DFT results

Calculations on B2Mg2O12TeZr2 [P2] (temperature: 300) with Boltzmann equation in PET-MAD, on a structure that the potential relaxed and DFT didn't yield a fractional contribution of the wave-like channel to κph at room temperature from the BTE using a machine-learning potential (MLP) of 5.21 %, a fraction of the scattering of heat-carrying phonons arising from four-phonon (4ph) processes at room temperature in a Boltzmann transport calculation with a machine learning interatomic potential (MLIP) of 2.2 %, a phonon mean free path at 50% cumulative lattice thermal conductivity at room temperature (BTE, machine-learning potential) of 32.5 nm, a 300 K lattice thermal conductivity (LTC) along a from the Peierls–Boltzmann equation using a machine-learned potential of 8.14 W/m·K, a lattice thermal conductivity κb at room temperature from BTE calculations with an ML potential of 4.80 W/m·K and a κL,c(300 K) from MLIP + phonon BTE of 8.33 W/m·K. Calculations on Mg4NiO6 [P3112] (temperature: 300) with Boltzmann equation in PET-OMat, on a structure that the potential relaxed and DFT didn't yield a fractional contribution of the wave-like channel to κph at room temperature from the BTE using a machine-learning potential (MLP) of 17.24 %, a fraction of the scattering of heat-carrying phonons arising from four-phonon (4ph) processes at room temperature in a Boltzmann transport calculation with a machine learning interatomic potential (MLIP) of 7.5 %, a phonon mean free path at 50% cumulative lattice thermal conductivity at room temperature (BTE, machine-learning potential) of 16.2 nm, a 300 K lattice thermal conductivity (LTC) along a from the Peierls–Boltzmann equation using a machine-learned potential of 5.37 W/m·K, a lattice thermal conductivity κb at room temperature from BTE calculations with an ML potential of 5.37 W/m·K and a κL,c(300 K) from MLIP + phonon BTE of 4.36 W/m·K. With Boltzmann equation in PET-OMat, on a structure that the potential relaxed and DFT didn't, we obtain for PbVO3 [P4mm] (temperature: 300) a fractional contribution of the wave-like channel to κph at room temperature from the BTE using a machine-learning potential (MLP) of 3.43 %, a fraction of the scattering of heat-carrying phonons arising from four-phonon (4ph) processes at room temperature in a Boltzmann transport calculation with a machine learning interatomic potential (MLIP) of 12.9 %, a phonon mean free path at 50% cumulative lattice thermal conductivity at room temperature (BTE, machine-learning potential) of 40.2 nm, a 300 K lattice thermal conductivity (LTC) along a from the Peierls–Boltzmann equation using a machine-learned potential of 7.07 W/m·K, a lattice thermal conductivity κb at room temperature from BTE calculations with an ML potential of 7.07 W/m·K and a κL,c(300 K) from MLIP + phonon BTE of 3.83 W/m·K. Calculations on NiSbY [P63mc] (temperature: 300) with Boltzmann equation in PET-MAD, on a structure that the potential relaxed and DFT didn't yield a fractional contribution of the wave-like channel to κph at room temperature from the BTE using a machine-learning potential (MLP) of 9.46 %, a fraction of the scattering of heat-carrying phonons arising from four-phonon (4ph) processes at room temperature in a Boltzmann transport calculation with a machine learning interatomic potential (MLIP) of 8.0 %, a phonon mean free path at 50% cumulative lattice thermal conductivity at room temperature (BTE, machine-learning potential) of 14.7 nm, a 300 K lattice thermal conductivity (LTC) along a from the Peierls–Boltzmann equation using a machine-learned potential of 3.52 W/m·K, a lattice thermal conductivity κb at room temperature from BTE calculations with an ML potential of 3.52 W/m·K and a κL,c(300 K) from MLIP + phonon BTE of 3.48 W/m·K. Experiment gives NiSbY (F-43m) a thermal conductivity of 2.3 W/(m K) (300 K, lattice part). Calculations on Cs2SnTe3 [P-1] (temperature: 300) with Boltzmann equation in PET-MAD, on a structure that the potential relaxed and DFT didn't yield a fractional contribution of the wave-like channel to κph at room temperature from the BTE using a machine-learning potential (MLP) of 32.80 %, a fraction of the scattering of heat-carrying phonons arising from four-phonon (4ph) processes at room temperature in a Boltzmann transport calculation with a machine learning interatomic potential (MLIP) of 15.5 %, a phonon mean free path at 50% cumulative lattice thermal conductivity at room temperature (BTE, machine-learning potential) of 4.9 nm, a 300 K lattice thermal conductivity (LTC) along a from the Peierls–Boltzmann equation using a machine-learned potential of 0.33 W/m·K, a lattice thermal conductivity κb at room temperature from BTE calculations with an ML potential of 0.24 W/m·K and a κL,c(300 K) from MLIP + phonon BTE of 0.26 W/m·K. Calculations on AsK2LiO4 [C2/m] (temperature: 300) with Boltzmann equation in PET-MAD, on a structure that the potential relaxed and DFT didn't yield a fractional contribution of the wave-like channel to κph at room temperature from the BTE using a machine-learning potential (MLP) of 29.00 %, a fraction of the scattering of heat-carrying phonons arising from four-phonon (4ph) processes at room temperature in a Boltzmann transport calculation with a machine learning interatomic potential (MLIP) of 22.0 %, a phonon mean free path at 50% cumulative lattice thermal conductivity at room temperature (BTE, machine-learning potential) of 5.1 nm, a 300 K lattice thermal conductivity (LTC) along a from the Peierls–Boltzmann equation using a machine-learned potential of 1.59 W/m·K, a lattice thermal conductivity κb at room temperature from BTE calculations with an ML potential of 1.36 W/m·K and a κL,c(300 K) from MLIP + phonon BTE of 1.03 W/m·K. With Boltzmann equation in PET-MAD, on a structure that the potential relaxed and DFT didn't, we obtain for Al3N4Sc [R3m] (temperature: 300, grain: 20) a fractional contribution of the wave-like channel to κph at room temperature from the BTE using a machine-learning potential (MLP) of 0.00 %, a fraction of the scattering of heat-carrying phonons arising from four-phonon (4ph) processes at room temperature in a Boltzmann transport calculation with a machine learning interatomic potential (MLIP) of 3.0 %, a phonon mean free path at 50% cumulative lattice thermal conductivity at room temperature (BTE, machine-learning potential) of 62.1 nm, a 300 K lattice thermal conductivity (LTC) along a from the Peierls–Boltzmann equation using a machine-learned potential of 83.55 W/m·K, a lattice thermal conductivity κb at room temperature from BTE calculations with an ML potential of 83.55 W/m·K and a κL,c(300 K) from MLIP + phonon BTE of 38.77 W/m·K. Calculations on CsInTe3Zr [P21/c] (temperature: 300) with Boltzmann equation in PET-MAD, on a structure that the potential relaxed and DFT didn't yield a fractional contribution of the wave-like channel to κph at room temperature from the BTE using a machine-learning potential (MLP) of 21.31 %, a fraction of the scattering of heat-carrying phonons arising from four-phonon (4ph) processes at room temperature in a Boltzmann transport calculation with a machine learning interatomic potential (MLIP) of 13.0 %, a phonon mean free path at 50% cumulative lattice thermal conductivity at room temperature (BTE, machine-learning potential) of 7.8 nm, a 300 K lattice thermal conductivity (LTC) along a from the Peierls–Boltzmann equation using a machine-learned potential of 0.23 W/m·K, a lattice thermal conductivity κb at room temperature from BTE calculations with an ML potential of 0.15 W/m·K and a κL,c(300 K) from MLIP + phonon BTE of 0.84 W/m·K. Calculations on AlGeRe [I4mm] (temperature: 300) with Boltzmann equation in PET-MAD, on a structure that the potential relaxed and DFT didn't yield a fractional contribution of the wave-like channel to κph at room temperature from the BTE using a machine-learning potential (MLP) of 0.26 %, a fraction of the scattering of heat-carrying phonons arising from four-phonon (4ph) processes at room temperature in a Boltzmann transport calculation with a machine learning interatomic potential (MLIP) of 4.5 %, a phonon mean free path at 50% cumulative lattice thermal conductivity at room temperature (BTE, machine-learning potential) of 56.5 nm, a 300 K lattice thermal conductivity (LTC) along a from the Peierls–Boltzmann equation using a machine-learned potential of 20.65 W/m·K, a lattice thermal conductivity κb at room temperature from BTE calculations with an ML potential of 20.65 W/m·K and a κL,c(300 K) from MLIP + phonon BTE of 20.29 W/m·K. Calculations on O4SbSc [Cmmm] (temperature: 300) with Boltzmann equation in PET-MAD, on a structure that the potential relaxed and DFT didn't yield a fractional contribution of the wave-like channel to κph at room temperature from the BTE using a machine-learning potential (MLP) of 0.66 %, a fraction of the scattering of heat-carrying phonons arising from four-phonon (4ph) processes at room temperature in a Boltzmann transport calculation with a machine learning interatomic potential (MLIP) of 4.2 %, a phonon mean free path at 50% cumulative lattice thermal conductivity at room temperature (BTE, machine-learning potential) of 61.6 nm, a 300 K lattice thermal conductivity (LTC) along a from the Peierls–Boltzmann equation using a machine-learned potential of 19.50 W/m·K, a lattice thermal conductivity κb at room temperature from BTE calculations with an ML potential of 30.30 W/m·K and a κL,c(300 K) from MLIP + phonon BTE of 50.54 W/m·K. With Boltzmann equation in PET-MAD, on a structure that the potential relaxed and DFT didn't, we obtain for CuKO4Sc2 [P-3m1] (temperature: 300) a fractional contribution of the wave-like channel to κph at room temperature from the BTE using a machine-learning potential (MLP) of 2.68 %, a fraction of the scattering of heat-carrying phonons arising from four-phonon (4ph) processes at room temperature in a Boltzmann transport calculation with a machine learning interatomic potential (MLIP) of 5.0 %, a phonon mean free path at 50% cumulative lattice thermal conductivity at room temperature (BTE, machine-learning potential) of 28.2 nm, a 300 K lattice thermal conductivity (LTC) along a from the Peierls–Boltzmann equation using a machine-learned potential of 12.16 W/m·K, a lattice thermal conductivity κb at room temperature from BTE calculations with an ML potential of 12.16 W/m·K and a κL,c(300 K) from MLIP + phonon BTE of 7.11 W/m·K. Calculations on CsGaORb2S2 [P21/c] (temperature: 300) with Boltzmann equation in PET-MAD, on a structure that the potential relaxed and DFT didn't yield a fractional contribution of the wave-like channel to κph at room temperature from the BTE using a machine-learning potential (MLP) of 33.75 %, a fraction of the scattering of heat-carrying phonons arising from four-phonon (4ph) processes at room temperature in a Boltzmann transport calculation with a machine learning interatomic potential (MLIP) of 11.1 %, a phonon mean free path at 50% cumulative lattice thermal conductivity at room temperature (BTE, machine-learning potential) of 11.7 nm, a 300 K lattice thermal conductivity (LTC) along a from the Peierls–Boltzmann equation using a machine-learned potential of 0.51 W/m·K, a lattice thermal conductivity κb at room temperature from BTE calculations with an ML potential of 0.43 W/m·K and a κL,c(300 K) from MLIP + phonon BTE of 0.55 W/m·K. With Boltzmann equation in PET-MAD, on a structure that the potential relaxed and DFT didn't, we obtain for AlMgO4Rh [Imma] (temperature: 300, grain: 20) a fractional contribution of the wave-like channel to κph at room temperature from the BTE using a machine-learning potential (MLP) of 0.85 %, a fraction of the scattering of heat-carrying phonons arising from four-phonon (4ph) processes at room temperature in a Boltzmann transport calculation with a machine learning interatomic potential (MLIP) of 2.8 %, a phonon mean free path at 50% cumulative lattice thermal conductivity at room temperature (BTE, machine-learning potential) of 114.3 nm, a 300 K lattice thermal conductivity (LTC) along a from the Peierls–Boltzmann equation using a machine-learned potential of 48.89 W/m·K, a lattice thermal conductivity κb at room temperature from BTE calculations with an ML potential of 62.16 W/m·K and a κL,c(300 K) from MLIP + phonon BTE of 43.65 W/m·K. With Boltzmann equation in PET-MAD, on a structure that the potential relaxed and DFT didn't, we obtain for PbPdTi [F-43m] (temperature: 300) a fractional contribution of the wave-like channel to κph at room temperature from the BTE using a machine-learning potential (MLP) of 0.00 %, a fraction of the scattering of heat-carrying phonons arising from four-phonon (4ph) processes at room temperature in a Boltzmann transport calculation with a machine learning interatomic potential (MLIP) of 14.0 %, a phonon mean free path at 50% cumulative lattice thermal conductivity at room temperature (BTE, machine-learning potential) of 187.9 nm, a 300 K lattice thermal conductivity (LTC) along a from the Peierls–Boltzmann equation using a machine-learned potential of 10.71 W/m·K, a lattice thermal conductivity κb at room temperature from BTE calculations with an ML potential of 10.71 W/m·K and a κL,c(300 K) from MLIP + phonon BTE of 10.71 W/m·K. Calculations on GeO4Si [I-4] (temperature: 300) with Boltzmann equation in PET-MAD, on a structure that the potential relaxed and DFT didn't yield a fractional contribution of the wave-like channel to κph at room temperature from the BTE using a machine-learning potential (MLP) of 1.00 %, a fraction of the scattering of heat-carrying phonons arising from four-phonon (4ph) processes at room temperature in a Boltzmann transport calculation with a machine learning interatomic potential (MLIP) of 28.0 %, a phonon mean free path at 50% cumulative lattice thermal conductivity at room temperature (BTE, machine-learning potential) of 26.0 nm, a 300 K lattice thermal conductivity (LTC) along a from the Peierls–Boltzmann equation using a machine-learned potential of 15.64 W/m·K, a lattice thermal conductivity κb at room temperature from BTE calculations with an ML potential of 15.64 W/m·K and a κL,c(300 K) from MLIP + phonon BTE of 10.84 W/m·K. With Boltzmann equation in PET-OMat, on a structure that the potential relaxed and DFT didn't, we obtain for As4BaCe2Sr [Imma] (temperature: 300) a fractional contribution of the wave-like channel to κph at room temperature from the BTE using a machine-learning potential (MLP) of 4.07 %, a fraction of the scattering of heat-carrying phonons arising from four-phonon (4ph) processes at room temperature in a Boltzmann transport calculation with a machine learning interatomic potential (MLIP) of 10.8 %, a phonon mean free path at 50% cumulative lattice thermal conductivity at room temperature (BTE, machine-learning potential) of 32.3 nm, a 300 K lattice thermal conductivity (LTC) along a from the Peierls–Boltzmann equation using a machine-learned potential of 6.28 W/m·K, a lattice thermal conductivity κb at room temperature from BTE calculations with an ML potential of 5.50 W/m·K and a κL,c(300 K) from MLIP + phonon BTE of 5.82 W/m·K.